PoO2 (Fm-3m): theory against experiment

Formation energy
- calculated, r²SCAN+U: -1.116 eV/atom
- calculated, r²SCANh: -0.956 eV/atom
- calculated, B3LYP: -0.863 eV/atom
- calculated, r²SCAN0: -0.871 eV/atom
- calculated, PBE0: -0.847 eV/atom
- calculated, r2SCAN: -1.017 eV/atom
- calculated, r²SCAN+rVV10: -1.104 eV/atom
- calculated, HSE06: -0.82 eV/atom
- calculated, r²SCAN+D4: -1.088 eV/atom
- lab: -60 kcal/mol, or -0.867 eV/atom (formation enthalpy, 298 K)

Lattice constant a
- calculated, r2SCAN: 5.453 Å
- calculated, HSE06: 5.425 Å
- lab: 5.687 Å (α, fluorite)

Density
- calculated, B3LYP: 9.69 g/cm³
- calculated, r2SCAN: 9.87 g/cm³
- calculated, HSE06: 10.03 g/cm³
- calculated, r²SCAN+U: 9.87 g/cm³
- calculated, r²SCAN+rVV10: 9.95 g/cm³
- calculated, r²SCANh: 10 g/cm³
- calculated, PBE0: 10.03 g/cm³
- calculated, r²SCAN+D4: 9.95 g/cm³
- calculated, r²SCAN0: 10.16 g/cm³
- lab: 8.9 g/cm³ (cubic, 298 K)

Volume
- calculated, SOGGA: 13.34 Å³/atom
- calculated, PET-MAD-S 1.6 (machine-learned potential): 13.56 Å³/atom
- calculated, B3LYP: 13.76 Å³/atom
- calculated, r²SCAN0: 13.12 Å³/atom
- calculated, r2SCAN: 13.51 Å³/atom
- calculated, LDA+SOC: 13.28 Å³/atom
- calculated, LDA: 13.67 Å³/atom
- calculated, HSE06: 13.3 Å³/atom
- calculated, HISS+SOC: 13.18 Å³/atom
- calculated, PBE0: 13.3 Å³/atom
- calculated, r²SCAN+D4: 13.4 Å³/atom
- calculated, r²SCAN+U: 13.51 Å³/atom
- calculated, r²SCANh: 13.34 Å³/atom
- calculated, PBEsol: 13.47 Å³/atom
- lab: 15.33 Å³/atom (diffraction)
- lab: 14.93 Å³/atom (diffraction)